DFT results

crystal	space group	functional	atomic volume [Å^3/atom]	measured
cubic S2Ti	Fd-3m	GGA-PBEsol	19	S2Ti (C2/m): volume 39.12 Å³/atom (diffraction)